ZrIrZn5 in P4/mmm / PET-OMat-S (machine-learned potential) / volume: 17 Å³ per atom
WAlO4 in C2/m, -1.2% biaxial strain parallel to (001) / r2SCAN / volume: 10 Å³ per atom [experimental value: unstrained WAlO4 (C2/m): volume 9.78 Å³/atom (diffraction)]
PdAgCuSe4 in Imma / PBEsol / volume: 21 Å³ per atom
RbSrSb in P6_3/mmc / LDA / volume: 34 Å³ per atom
Mo2Ni7 in C2/m / EAM (force field) (remark: doubtful: it relaxed to a cell whose proportions differ from the given one's by over 8%) / volume: 12 Å³ per atom
CSe2 (carbon diselenide) in R-3c, at a pressure of 1 GPa / rVV10 / volume: 26 Å³ per atom
α-germanium selenide in Pnma, -3% biaxial strain parallel to (001) / rev-vdW-DF2 / volume: 23 Å³ per atom [experimental value: unstrained GeSe (Pnma): volume 22.91 Å³/atom (diffraction)]
Nb2RhCo3 in R-3m / r2SCAN / volume: 13 Å³ per atom
W6NiGa in Pm-3, +2.4% biaxial strain parallel to (110) / PBEsol / volume: 15 Å³ per atom
Hf4CoNi3Ge4 in I-42m, +2% biaxial strain in the (001) plane / PBEsol / volume: 15 Å³ per atom
C2H6Hg in P21/c / HSE06+D3(BJ) / volume: 11 Å³ per atom
CoNi3Si2 in P-6m2 / r2SCAN / volume: 11 Å³ per atom
C12O12Ru4S4 in I-43m / LDA / volume: 15 Å³ per atom
Ta5Hf4Ni in P4/mmm / HISS / volume: 19 Å³ per atom
Sn3S4Te2 in P3m1, +2% biaxial strain parallel to (0001) / r2SCAN+D3(BJ) / volume: 26 Å³ per atom
CBrN in P4/nmm, at a pressure of 1 GPa / PBEsol+D3(BJ) / volume: 19 Å³ per atom
CuTaF6 in C2/m / rev-vdW-DF2 / volume: 15 Å³ per atom
Sr2Cu3O5 in Cmmm, +1.6% strain applied along the [100] axis / SevenNet-0 (machine-learned potential) / volume: 14 Å³ per atom
Ag3Cu3P2S8 in P1 / r2SCAN / volume: 19 Å³ per atom
Ti4CoHg3 in P4/mmm / r2SCAN+rVV10 / volume: 17 Å³ per atom
C6H6N2OS2 in P21, at 2 GPa / SevenNet-0+D3(BJ) (machine-learned potential) (remark: doubtful: it relaxed to a cell whose proportions differ from the given one's by over 8%) / volume: 9 Å³ per atom [experimental value: C6H6N2OS2 (P21) at ambient pressure: volume 11.79 Å³/atom (203 K, diffraction)]
YLuCu2In4 in Amm2 / MACE-MPA-0 (machine-learned potential) / volume: 21 Å³ per atom
RuO4 in C2/c, +2% biaxial strain in the (001) plane / PET-MAD-S 1.6+D3(BJ) (machine-learned potential) / volume: 15 Å³ per atom
PbZnSbF in P4/nmm / r2SCAN / volume: 22 Å³ per atom
MgTe (magnesium telluride) in P4_2/mnm, +0.5% strain applied along the [100] axis / PBEsol / volume: 35 Å³ per atom [experimental value: unstrained MgTe (P63mc): volume 32.42 Å³/atom (diffraction)]
NbW3S3Se5 in P3m1 / GFN1-xTB (tight binding) / volume: 18 Å³ per atom
Mg2Cd3Hg3Se2Te6 in P1 / HSE06 / volume: 33 Å³ per atom
MoZrN2 in P-6m2 / PBEsol / volume: 11 Å³ per atom
Ruddlesden–Popper Sr4Ti3O10 / PET-MAD-S 1.6+D3(BJ) (machine-learned potential) / volume: 12 Å³ per atom
CuMn2IO6 in R3 / CHGNet 0.3.0 (machine-learned potential) / volume: 13 Å³ per atom
ZnCdHg3S2Te3 in Pm, +1% biaxial strain parallel to (001) / SOGGA / volume: 29 Å³ per atom
Hf2CN in P4/mmm / LDA / volume: 12 Å³ per atom